In5Al3P7Sb (Pm, no. 6), substitutional As impurity at the P site (As_P) (site 7 of 7), site fraction 1/14 | r2SCAN meta-GGA | a 7.150 Å | b-axis length 4.129 Å | cell length c 13.65 Å | average distance from the dopant site to its 4 nearest neighbors 2.581 Å | change in average atomic volume 0.636 %
Ba2ZrMoO6 (I4/mmm) | r2SCAN meta-GGA | a 5.847 Å | cell length c 8.268 Å
NpSi3 (P4/mmm), Hf substituting for Np, 1 in 8 | DFT (PBEsol) | a 3.969 Å | cell length c 3.919 Å | average distance from the dopant site to its 12 nearest neighbors 2.790 Å | change in average atomic volume -0.625 %
NbVSb4 (Cm, no. 8) | r2SCAN meta-GGA | a 10.16 Å | b-axis length 3.645 Å | cell length c 8.240 Å
SnGeO4 (Pmmm, no. 47), substitutional Bi impurity at the Sn site (Bi_Sn) (site 2 of 2), site fraction 1/6 | r2SCAN meta-GGA | a 3.072 Å | b-axis length 6.539 Å | cell length c 6.596 Å | average distance from the dopant site to its 6 nearest neighbors 2.123 Å | change in average atomic volume 2.596 %
Cd2HgZnTe4 (Amm2, no. 38), substitutional Bi impurity at the Te site (Bi_Te) (next to 2 Cd and 2 Hg), site fraction 1/16 | r2SCAN meta-GGA | a 4.496 Å | b-axis length 9.175 Å | cell length c 13.05 Å | average distance from the dopant site to its 4 nearest neighbors 2.828 Å | change in average atomic volume 0.208 %
MnAl (P4/mmm, no. 123) | DFT (PBEsol) | a 2.730 Å | cell length c 3.418 Å; vs experiment: a = 2.773, c = 3.608 Å (powder, synchrotron X-ray diffraction)
YB4 (P4/mbm) | DFT (PBEsol) | a 7.064 Å | cell length c 3.990 Å; vs experiment: a = 7.111 Å (UB4 type, single crystal, 298 K)
Y2Mn2Ga2B (C2/m, no. 12) | r2SCAN meta-GGA | a 10.43 Å | b-axis length 3.752 Å | cell length c 7.099 Å | density ρ 6.240 g cm⁻³ | average distance from each atom to its closest neighbor 2.287 Å | ∠(a, c) of the conventional cell 123.0 deg
GdRu2Si2 (I4/mmm, no. 139), substitutional Ga impurity at the Si site (Ga_Si), Ga doping level: 25% | DFT (PBEsol) | a 4.183 Å | cell length c 9.563 Å | average distance from the dopant site to its 5 nearest neighbors 2.470 Å | change in average atomic volume 1.887 %
Cu2ZnSnS4 (I-4, no. 82), substitutional Rh impurity at the Sn site (Rh_Sn), site fraction 1/4 | r2SCAN meta-GGA | a 5.394 Å | cell length c 10.67 Å | average distance from the dopant site to its 4 nearest neighbors 2.294 Å | change in average atomic volume -2.118 %
ilmenite NiTiO3, substitutional As impurity at the Ni site (As_Ni), site fraction 1/8 | r2SCAN meta-GGA (remark: not the ground state) | a 5.058 Å | cell length c 13.88 Å | average distance from the dopant site to its 6 nearest neighbors 2.126 Å | change in average atomic volume 2.500 %